Calculated properties

* Rb2CeF6 (Cmcm), no spin: r2SCAN volume 17 Å³/atom
* HfMo6Ta5 (Immm): PBEsol volume 17 Å³/atom
* Ba3PbTe4 (Pmmm): r2SCAN+rVV10 volume 41 Å³/atom
* LiNiO6Pt2 (C2/m): r2SCAN volume 11 Å³/atom
* Hg2GeTe4 (I-4): r2SCAN+rVV10 volume 33 Å³/atom
* YV6Sn6 (P6/mmm): r2SCAN volume 18 Å³/atom
* Er4IP3 (P6_3/mmc): r2SCAN volume 24 Å³/atom
* fluorite hafnium oxide: r2SCAN volume 11 Å³/atom; vs measured: volume 11.15 Å³/atom (diffraction)
* AlB2-type TiB2 (P6/mmm): PBEsol volume 8 Å³/atom; vs measured: volume 8.59 Å³/atom (diffraction)
* Bi2HgPu (P4/mmm): r2SCAN volume 28 Å³/atom
* Ge2LaMn (P2_1/m): r2SCAN volume 21 Å³/atom
* Cr7Nd8O24Y (P-1): HSE06 volume 12 Å³/atom
* B2C2Mg (Pnnm): r2SCAN volume 9 Å³/atom
* NbSSe (P-3m1): r2SCAN+rVV10 volume 21 Å³/atom
* Al5Bi3O12 (Ia-3d): HSE06 volume 11 Å³/atom
* Cu2GaTe3 (Cc): r2SCAN+rVV10 volume 26 Å³/atom
* Pd5Ge2 (C2/c): r2SCAN volume 15 Å³/atom
* MgO7V3 (Pnma): r2SCAN+U volume 12 Å³/atom
* niobium trisulfide-I: r2SCAN+D4 volume 19 Å³/atom
* ordered ZnSiAs0.5P1.5 (C2): r2SCAN volume 20 Å³/atom
* Pt6TiY (P4/mmm): r2SCAN volume 16 Å³/atom
* Nb2O7Sr3 (I4/mmm): r2SCAN volume 14 Å³/atom
* Hg3In2Se6 (C2): HSEsol volume 28 Å³/atom
* Al4ErFe8 (I4/mmm): r2SCAN volume 14 Å³/atom